Simulation summary

Al5P3As2 in I-4m2, -1.5% biaxial strain in the (110) plane | r²SCAN | strain perpendicular to the (110) plane 1.422 %
antifluorite Li2Se in Fm-3m, #225 | PBE+D3(BJ) | C44 32.22 GPa | Poisson's ratio from the Hill-averaged bulk and shear moduli 0.200 | isotropic aggregate VP 5.051 km/s | transverse sound velocity vt of the polycrystalline aggregate 3.093 km/s | Debye temperature (elastic) 397.5 K
Pb2ZrTiO6 in Imm2, +4.5% shear strain between [010] and [001] | PBE | directional harmonic mean hole mass ⟨1/mh*⟩⁻¹ 0.621 m_e | strain energy 3.687 meV atom⁻¹ | shear stress σs 2.265 GPa
GaAl2AsSb2 in P3m1, #156, biaxially strained by -2.25% in the (0001) plane, cell otherwise fixed | r²SCAN | strain energy 14.26 meV atom⁻¹ | half-trace of the in-plane stress tensor (compression negative) -3.792 GPa
anti-CdCl2-type Cs2O | r²SCAN | lattice constant a 4.188 angstrom | unit-cell edge length c 20.29 angstrom | mass per unit volume 4.556 g/cc | average distance from each atom to its closest neighbor 2.851 angstrom | shortest center-to-vertex distance in the Cs coordination polyhedron 2.851 angstrom | d_max from Cs to its first coordination shell 2.851 angstrom [experiment: a = 4.256, c = 18.99 Å (X-ray powder diffraction), density = 4.65 g/cm³ (hexagonal, 298 K)]
ordered Ge0.3Si0.7 in Imm2, #44, (001) in-plane biaxial strain of -1.6% | GFN1-xTB (tight binding) | calculated bandgap energy 0.22 eV [experiment: Ge0.3Si0.7 (alloy, amorphous): optical gap = 1.5 eV (film, hydrogenated (a-SiGe:H), Tauc plot)]
GeSe, freestanding sheet, strained -1.5% along both in-plane axes | HSE06 | electron affinity 3.14 eV
LuY in P-6m2, #187 | PBEsol | near-Fermi-level density of states (DOS, window half-width ≈ 0.2 eV) 1.769 states/eV per atom | Fermi velocity averaged over the Fermi surface 2.855 10⁵ m/s
phenacite-type Ge3N4, starting from the P63 structure | PBE | cell volume per atom 13.0 A^3/atom
cubic SrTiO3 in Pm-3m, -0.75% biaxial strain in the (001) plane | AM05 | electron band mass 0.54 m_e [experiment: SrTiO3 (Pm-3m): electron mass = 1.5 mₑ (a cyclotron mass, at a low temperature, by quantum oscillations, on electron-doped single crystals)]
TiTaNbC3 in Pm, #6 | MS2 (remark: doubtful: it includes the strain energy of another functional's geometry) | ΔEf -0.73 eV/atom
YAgO2 in P63/mmc, #194 | PBE | mass per unit volume 5.649 g/cc | average distance from each atom to its closest neighbor 2.126 angstrom | lattice constant a 3.531 angstrom | unit-cell edge length c 12.45 angstrom | smallest separation between any silver atom and another atom 2.072 angstrom
La2YAlO6 in P4/mmm, #123 | PBEsol | cell volume per atom 13.2 A^3/atom
CrB in Cmcm, #63, (001) in-plane biaxial strain of +1.6% | SevenNet-l3i5 (machine-learned potential) | strain energy 6.168 meV atom⁻¹ | half-trace of the in-plane stress tensor (compression negative) 7.270 GPa
Cs2Ge2Cl3Br3 in Cm, #8, under 1 GPa pressure | PBE | electron band mass 0.16 m_e
Bi2O2Se in I4/mmm, #139, -3% [001] uniaxial strain | HSE06@PBE | calculated lowest direct bandgap 2.092 eV